{"formula": "tetragonal Ti2TaBi", "sg": "P4/mmm, No. 123", "xc": "LAK", "volume [Å³/atom]": 19.6}
{"formula": "orthorhombic Rb2AuBi", "sg": "Cmcm, No. 63", "xc": "DFT (PBEsol)", "bulk modulus B0 [GPa]": 14}
{"formula": "Na6In2As3P", "sg": "Cm", "xc": "AM05", "remark": "doubtful: it includes the strain energy of another functional's geometry", "E_form [eV atom⁻¹]": -0.36}
{"formula": "rhombohedral Sr4As2BrI", "sg": "R-3m, No. 166", "xc": "PET-OMat-S (machine-learned potential)", "isotropic shear modulus μ (Hill approximation) [GPa]": 15.45, "isotropic Young's modulus in the Voigt–Reuss–Hill (VRH) scheme [GPa]": 38.51, "C11 [GPa]": 53.26, "C12 [GPa]": 15.33, "C13 [GPa]": 14.33, "C33 [GPa]": 36.95}
{"formula": "δ-AuSn", "sg": "P63/mmc", "case": "+1% uniaxial strain along [0001]", "xc": "BLYP", "remark": "without LO-TO splitting", "ω_max(Γ) [cm-1]": 111}
{"formula": "monoclinic PtMnTe4", "sg": "P2/m, No. 10", "xc": "r²SCAN+rVV10", "remark": "not the ground state", "magnetization M [μB per atom]": 0.56}
{"formula": "monoclinic Sn3S4Se2", "sg": "C2/m, No. 12", "xc": "DFT-LDA", "E_form [eV atom⁻¹]": -0.43}
{"formula": "orthorhombic AlGa2N3", "sg": "Imm2, No. 44", "xc": "HSE06 hybrid DFT", "calculated minimum direct band gap [eV]": 3.773, "experimental value": "AlGa2N3 (alloy, P63mc): band gap 4.09 eV (film, photoluminescence peak)"}
{"formula": "orthorhombic In3Ga2PAs4", "sg": "Imm2, No. 44", "xc": "DFT (PBEsol)", "volume [Å³/atom]": 25.3}
{"formula": "B2 PdCu", "sg": "Pm-3m, No. 221", "case": "biaxially strained by -1.5% in the (111) plane", "xc": "r2SCAN meta-GGA", "density of electronic states g(E) within roughly 0.2 eV on either side of the Fermi level [states/eV per atom]": 0.777, "average Fermi velocity [10⁵ m/s]": 3.582, "strain energy [meV/atom]": 6.376, "half-trace of the in-plane stress tensor (compression negative) [GPa]": -5.283}
{"formula": "tetragonal CsNaLiTaS4", "sg": "I-4, No. 82", "case": "under an applied pressure of 1 GPa", "xc": "r²SCAN+D3(BJ)+SOC", "calculated Eg [eV]": 2.89}
{"formula": "rhombohedral YTlSTe", "sg": "R3m, No. 160", "xc": "DFT-LDA", "lowest optical-branch frequency at the BZ center (negative for an imaginary mode) [cm-1]": 52.06}
{"formula": "monoclinic SrMg3SnN4", "sg": "Cm, No. 8", "xc": "HSE06 hybrid DFT", "lowest optical-branch frequency at the BZ center (negative for an imaginary mode) [cm-1]": 61.82}
{"formula": "trigonal Cs3Nb2BiO9", "sg": "P-3m1, No. 164", "xc": "vdW-DF3-opt1", "volume [Å³/atom]": 14.5}
{"formula": "orthorhombic ordered Ge0.5Si2.5C", "sg": "Pmm2, No. 25", "case": "+1.2% [100] uniaxial strain", "xc": "r²SCAN+SOC", "strain energy [meV/atom]": 1.475, "uniaxial stress (tension positive) [GPa]": 2.644}
{"formula": "trigonal BaSi2", "sg": "P-3m1, No. 164", "case": "biaxially strained by +1.5% in the (10-10) plane", "xc": "DFT-LDA", "density of electronic states g(E) within roughly 0.2 eV on either side of the Fermi level [states/eV per atom]": 0.362, "average Fermi velocity [10⁵ m/s]": 5.936, "strain energy [meV/atom]": 3.768, "half-trace of the in-plane stress tensor (compression negative) [GPa]": 1.475}
{"formula": "stannite Cu2ZnSiS4", "xc": "vdW-DF2", "bulk modulus B0 [GPa]": 63}
{"formula": "rhombohedral NaGaO2", "sg": "R-3m, No. 166", "xc": "DFT (PBEsol)", "lowest optical-branch frequency at the BZ center (negative for an imaginary mode) [cm-1]": 169.3, "orientationally averaged electronic relative permittivity εr,∞": 3.562, "isotropically averaged refractive index n(λ → ∞)": 1.887, "optical birefringence (extraordinary minus ordinary)": -0.190}
{"formula": "orthorhombic BaSrAg4Ge2Si2", "sg": "Amm2, No. 38", "case": "biaxially strained by +4.5% in the (001) plane", "xc": "r2SCAN meta-GGA", "remark": "without LO-TO splitting", "ω_max(Γ) [cm-1]": 312}
{"formula": "orthorhombic ordered Hf3Te0.5Se1.5", "sg": "Amm2, No. 38", "case": "at the lattice parameters of Ti6TeSe3", "xc": "rVV10", "density of electronic states g(E) within roughly 0.2 eV on either side of the Fermi level [states/eV per atom]": 0.418}
{"formula": "WPt", "sg": "P4/nmm", "xc": "MS-PBEl", "density of electronic states g(E) within roughly 0.2 eV on either side of the Fermi level [states/eV per atom]": 0.532, "average Fermi velocity [10⁵ m/s]": 5.511}
{"formula": "ZnSnO3", "sg": "Amm2", "xc": "r2SCAN meta-GGA", "electron band mass [m_0]": 0.26}
{"formula": "tetragonal Hg2SnPbAs4", "sg": "I-42m, No. 121", "xc": "r2SCAN meta-GGA", "remark": "without LO-TO splitting", "ω_max(Γ) [cm-1]": 213}
{"formula": "TiHfCN", "sg": "I-4m2", "xc": "DFT (PBEsol)", "E_form [eV atom⁻¹]": -1.43}